HSE06 run on AlB2-type BaGa2 (space group P6/mmm) finished: atomic volume = 29.3 Å³ per atom
PBEsol run on hexagonal MgBaOPo (space group #186), ε_biax = +2% in the (0001) plane finished: atomic volume = 28.3 Å³ per atom
PBEsol run on rhombohedral Al₄InP₅ (space group #160) finished: atomic volume = 21.4 Å³ per atom
PBEsol run on monoclinic CdZn₃Sr₂Ge₂Si₂ (space group #5) finished: atomic volume = 20.0 Å³ per atom
AM05 run on chalcopyrite ZnGeP2 (space group I-42d), -1.5% biaxial strain in the (001) plane finished: atomic volume = 19.6 Å³ per atom [expt.: unstrained ZnGeP2 (I-42d): volume = 20.05 Å³/atom (diffraction)]
MS2 run on hexagonal SnInTi₆ (space group #187) finished: atomic volume = 17.7 Å³ per atom
HSE06+D3(BJ) run on trigonal Mo₂WS₅Te (space group #156), ε_biax = -0.5% in the (0001) plane finished: atomic volume = 17.3 Å³ per atom
PBEsol run on hexagonal SnCdBa (space group #194) finished: atomic volume = 32.7 Å³ per atom
PBE0 run on CsGeSbI6 (space group P312), at 4 GPa finished: atomic volume = 39.7 Å³ per atom
r2SCAN run on orthorhombic AlGa₃PAs₃ (space group #25), ε_biax = +3% in the (001) plane finished: atomic volume = 22.9 Å³ per atom
PET-OMAD-S (machine-learned potential) run on wolframite-type WZnO₄ finished: atomic volume = 10.9 Å³ per atom [expt.: volume = 11.07 Å³/atom (293 K, diffraction)]
mBEEF run on monoclinic HgAg₂SiS₃Te (space group #8) finished: atomic volume = 25.0 Å³ per atom
PBEsol run on trigonal Al₃Sc₂LaN₆ (space group #156) finished: atomic volume = 10.6 Å³ per atom
PET-OMat-S (machine-learned potential) run on CsKRb2Mg4P4 (space group I4mm) finished: atomic volume = 27.7 Å³ per atom
r2SCAN+SOC run on monoclinic Zn₁₀TiZr (space group #12) finished: atomic volume = 15.1 Å³ per atom
GAM run on rhombohedral AuRb₂Br (space group #166) finished: atomic volume = 44.8 Å³ per atom